Computed values

- Ca4SbBr5 (C2/m): HISS calculated band gap 2.40 eV
- Cr3FeCo4 (Pmm2): DFT (r2SCAN) calculated band gap 0.00 eV
- BeMg4Se5 (I-4): DD-r2SCANH calculated band gap 4.51 eV
- C4H4TlI3N2 (P-1): PBE0+SOC calculated band gap 3.40 eV
- In3Al2Sb3As2 (Cm), at p = 0.5 GPa: hybrid DFT (HSE06) calculated band gap 0.86 eV
- Pd2AgGe (P4/mmm), at the lattice parameters of Pd2AgSn: PBEsol+SOC calculated band gap 0.00 eV
- FeSn8 (P-62m): r2SCAN+rVV10 calculated band gap 0.00 eV
- ZnPtAg3 (Cm): hybrid DFT (HSE06) calculated band gap 0.00 eV
- chalcopyrite MgGeP2: hybrid DFT (HSE06) calculated band gap 2.12 eV [measured: MgGeP2 (sphalerite, F-43m): band gap 2.0 eV]
- AsTe (Fm-3m), uniaxially strained by -0.5% along [001]: HISS+SOC calculated band gap 0.00 eV
- TaRu (P4/mmm), (100) in-plane biaxial strain of +0.5%: hybrid DFT (HSE06) calculated band gap 0.00 eV
- VCo3 (I4/mmm): DFT (r2SCAN) (remark: doubtful) calculated band gap 0.00 eV
- Sc2Sb2Se3Te3 (Pm), at p = 4 GPa: HSE06+D3 calculated band gap 0.53 eV
- Ba2SrCu3As3 (R32), ordering with R32 symmetry, 58% of pairs unlike: HSE12s (remark: doubtful) calculated band gap 0.44 eV
- Cu4Si (I4/m), uniaxially strained by +1% along [110]: DFT (PBEsol) calculated band gap 0.00 eV
- Cd6STe5 (P3m1): hybrid DFT (HSE06) calculated band gap 1.20 eV
- SnAs4Se7 (P-3m1), at the lattice parameters of SnSb4Se7: hybrid DFT (HSE06) (remark: doubtful) calculated band gap 0.26 eV
- ZnSiSe (P3m1), at the lattice parameters of ZnGeSe: hybrid DFT (HSE06) calculated band gap 0.00 eV
- Rh4CuAl5 (P4/mmm), (001) in-plane biaxial strain of -1.2%: hybrid DFT (HSE06) calculated band gap 0.00 eV
- MnFe8Pt3 (P2/m): HISS (remark: not the ground state; doubtful: the cell isn't fully relaxed) calculated band gap 0.00 eV
- LaNi2Ga (P63/mmc): HISS calculated band gap 0.00 eV
- CaAl2S4 (I422), uniaxially strained by -0.8% along [100]: DFT (LDA) calculated band gap 3.18 eV [measured: CaAl2S4 (Fddd): optical gap 4.83 eV (at 13 K, by optical absorption, on a single crystal)]
- Ba2Mo2CO5 (P4/mmm): hybrid DFT (HSE06) calculated band gap 0.00 eV
- B2AsBi (R3m): revPBE0 (remark: doubtful) calculated band gap 1.55 eV
- Li3VTe4 (P-43m): B1WC calculated band gap 1.92 eV
- MnMoP2 (P63/mmc): WC calculated band gap 0.00 eV
- RbLiZnTe2 (I-4m2), on the lattice of KLiZnTe2: DFT (PBEsol) calculated band gap 1.63 eV
- BaTi2AlO6 (Cm), uniaxially strained by +1% along [001]: DFT (r2SCAN) calculated band gap 0.28 eV
- In3Ga4P4As3 (R3m), (0001) in-plane biaxial strain of -3%: hybrid DFT (HSE06) (remark: doubtful: the cell may not be fully relaxed) calculated band gap 0.98 eV
- Zn2Hg2SSe3 (R3m): hybrid DFT (HSE06) calculated band gap 0.68 eV
- InGaBi2 (Amm2): OFR2 calculated band gap 0.00 eV
- Li2CdSiS2Se2 (Cc), (001) in-plane biaxial strain of +1.5%: HSE12 calculated band gap 3.23 eV